{"formula": "HfZr2NbSi4", "sg": "Pmmm", "xc": "DFT (PBE)", "calculated band gap [eV]": 0.00}
{"formula": "LiAg3O2", "sg": "Ibam", "case": "+1.5% biaxial strain in the (001) plane", "xc": "DFT (PBEsol)", "lattice constant a [Å]": 6.009, "lattice constant b [Å]": 9.948, "lattice constant c [Å]": 5.582, "density [g/cm³]": 7.217, "mean distance to the nearest neighbour [Å]": 2.068, "shortest distance from Ag to its first shell of neighbours [Å]": 2.108, "experimental value": "LiAg3O2 (Ibam): a = 5.974, b = 9.945, c = 5.694 Å (diffraction, on the paper's own axes); unstrained LiAg3O2 (Ibam): density 7.04 g/cm³"}